DFT results

Hf2CrN3 (C2/m), C2/m configuration by PBEsol → density 12.02 g/cc, average nearest-neighbour interatomic distance 2.154 Å, unit cell dimension a 5.399 Å, b-axis lattice constant 9.353 Å, cell length c 5.253 Å, β angle of the conventional unit cell 110.0 deg
SiIn (Fm-3m) by PBEsol → enthalpy of formation 0.37 eV per atom
Rb2Ni2V4O13 (C2/m) by PBE+U → unit cell dimension a 15.84 Å, b-axis lattice constant 3.802 Å, cell length c 9.187 Å, β angle of the conventional unit cell 100.8 deg
Pd2CuAl (P-6m2), at a pressure of 4 GPa by r2SCAN → unit cell dimension a 2.776 Å, cell length c 16.49 Å, density 9.151 g/cc, average nearest-neighbour interatomic distance 2.535 Å
FePtB2 (Amm2) by PBEsol → average volume per atom 9.2 Å³ per atom
HfPdTe4 (P2/m) by r²SCAN+rVV10 → enthalpy of formation -0.56 eV per atom
rock salt aluminum arsenide by rSCAN → average DOS within approximately ±0.2 eV of the Fermi level 0.355 states/eV per atom, Fermi velocity averaged over the Fermi surface 7.285 10⁵ m/s, total energy per atom referenced to the zinc-blende (B3) structure 370.1 meV atom⁻¹
MnCoGa2 (P4/mmm) by PBEsol → magnetic moment per atom 0.56 μ_B/atom [observed: MnCoGa2 (Fm-3m): saturation moment per atom = 0.335 μB (5 K, magnetometry)]
Y2ScBiO6 (R3) by PBEsol → conduction-band effective mass 3.92 m0
Pb3SnS4 (P4/mmm) by PET-OMAD-S (machine-learned potential) → average volume per atom 25.2 Å³ per atom
ε-FeSi (P213), +0.8% uniaxial strain along [001] by CHGNet 0.3.0 (machine-learned potential) (remark: without LO-TO splitting) → highest-frequency Γ mode without LO–TO splitting 231 cm⁻¹ [observed: unstrained FeSi (cubic B20, P213): highest zone-centre phonon = 436 cm⁻¹ (Raman scattering)]
stannite copper cadmium tin selenide by LDA → average volume per atom 23.5 Å³ per atom [observed: volume = 24.26 Å³/atom (diffraction)]
α-cristobalite SiO2 (P41212) by HSE06@PBE → computed smallest valence-to-conduction band gap at the same k-point 7.530 eV [observed: SiO2 (P42/mnm): optical gap = 8.75 eV (single crystal, 290 K, optical absorption threshold)]
ordered MnSe0.5Te0.5 (P2/m), uniaxial strain ∥ [001]: +3% by r2SCAN → longest Se–X distance (X = first-shell neighbor) 2.902 Å, strain averaged over the two transverse directions -0.640 %
LuAlTa2O8 (P2) by PBE → density 8.309 g/cc, average nearest-neighbour interatomic distance 1.949 Å, unit cell dimension a 4.766 Å, b-axis lattice constant 5.693 Å, cell length c 5.096 Å, β angle of the conventional unit cell 90.88 deg
Sr7CaZr8O24 (Pm-3m) by MACE-MPA-0 (machine-learned potential) → average volume per atom 14.7 Å³ per atom
ordered Cd0.5Hg0.5S (P3m1) by PBE → average volume per atom 26.6 Å³ per atom
ordered Hf0.5Ti2.5CN (C2) by vdW-DF2 → average volume per atom 12.8 Å³ per atom
Pt3Zn3Sn2 (R3m) by PBEsol → computed energy gap 0.00 eV
GdGa2AlO6 (R3), uniaxial strain ∥ [0001]: +1.5% by PBEsol → unit cell dimension a 5.127 Å, cell length c 13.75 Å, density 6.678 g/cc, average nearest-neighbour interatomic distance 1.948 Å, shortest Gd nearest-neighbour distance 2.204 Å, longest Gd–X distance (X = first-shell neighbor) 2.470 Å
rutile TiO2 (P42/mnm), +1.5% shear strain between [001] and [100] by GW (G₀W₀@PBE) → computed energy gap 3.11 eV [observed: unstrained TiO2 (rutile, P42/mnm): band gap = 3.03 eV]
scandium niobate (P-4m2), at a pressure of 20 GPa by LAK → average volume per atom 10.1 Å³ per atom
rutile SnO2 (P42/mnm), +2% biaxial strain in the (001) plane by PBEsol → strain-induced change in total energy 8.032 meV atom⁻¹, ⟨σ_∥⟩ (tension positive) 5.352 GPa
Nb2PtS2Se4 (P3m1) by r²SCAN+rVV10 → average DOS within approximately ±0.2 eV of the Fermi level 0.473 states/eV per atom